Benchmark for GdIr2 (Fd-3m)

Volume
- calculated, LDA: 17.3 Å³/atom
- calculated, rev-vdW-DF2: 18.06 Å³/atom
- calculated, HSE06: 17.93 Å³/atom
- calculated, r²SCAN: 18.04 Å³/atom
- calculated, LAK: 18.62 Å³/atom
- calculated, PBE+D3: 17.8 Å³/atom
- calculated, GGA-PBE: 18.35 Å³/atom
- calculated, r2SCAN+D3: 17.8 Å³/atom
- calculated, optB86b-vdW: 18.02 Å³/atom
- calculated, PBE0: 17.94 Å³/atom
- calculated, optB88-vdW: 18.36 Å³/atom
- calculated, PET-OMat (a learned potential that was trained on PBE), at its own relaxed structure and not DFT's: 18.37 Å³/atom
- calculated, GGA-PBEsol: 17.66 Å³/atom
- calculated, r2SCANh: 17.95 Å³/atom
- experiment: 17.93 Å³/atom (diffraction)

Formation energy
- calculated, r2SCANh: -0.844 eV/atom
- calculated, PBE0: -0.823 eV/atom
- calculated, PET-OMATPES (a learned potential that was trained on r2SCAN), at its own relaxed structure and not DFT's: -0.833 eV/atom
- calculated, vdW-DF3-opt2: -0.795 eV/atom
- calculated, GGA-PBEsol: -0.767 eV/atom
- calculated, LDA: -0.791 eV/atom
- calculated, r2SCAN+rVV10, corrected for spin-orbit coupling: -0.83 eV/atom
- calculated, RPBE: -0.766 eV/atom
- calculated, LAK: -0.825 eV/atom
- calculated, r2SCAN0: -0.872 eV/atom
- calculated, GGA-PBE: -0.778 eV/atom
- calculated, revPBE+D3: -0.781 eV/atom
- calculated, HSE06: -0.807 eV/atom
- calculated, r2SCAN+D3: -0.836 eV/atom
- experiment: -210 kJ/mol, or -0.71 eV/atom (formation enthalpy, powder, direct synthesis calorimetry)

Lattice constant a
- calculated, HSEsol: 7.493 Å
- calculated, LDA: 7.46 Å
- calculated, LAK: 7.645 Å
- calculated, AM05: 7.501 Å
- calculated, r2SCAN+D4: 7.543 Å
- calculated, HSE06+D3: 7.448 Å
- calculated, RPBE: 7.653 Å
- calculated, r²SCAN: 7.565 Å
- calculated, PBE0: 7.552 Å
- calculated, GGA-PBE: 7.608 Å
- calculated, HSE06: 7.549 Å
- calculated, optB88-vdW: 7.61 Å
- calculated, GGA-PBEsol: 7.512 Å
- calculated, vdW-DF3-opt2: 7.56 Å
- experiment: 7.55 Å (C15 Cu2Mg type)

Net moment
- calculated, HSE06: 2.36 μB/atom
- calculated, r²SCAN: 2.35 μB/atom
- calculated, revPBE+D3: 2.34 μB/atom
- calculated, r2SCAN+rVV10: 2.35 μB/atom
- calculated, vdW-DF-cx: 2.34 μB/atom
- calculated, PBE0: 2.377 μB/atom
- calculated, PBE+D3: 2.34 μB/atom
- calculated, GGA-PBEsol: 2.34 μB/atom
- calculated, RPBE: 2.337 μB/atom
- calculated, AM05: 2.34 μB/atom
- calculated, r2SCANh: 2.37 μB/atom
- calculated, LDA: 2.337 μB/atom
- calculated, GGA-PBE: 2.34 μB/atom
- calculated, r2SCAN0: 2.377 μB/atom
- experiment: 2.3 μB (saturation moment per atom, MgCu2 type, 0 K)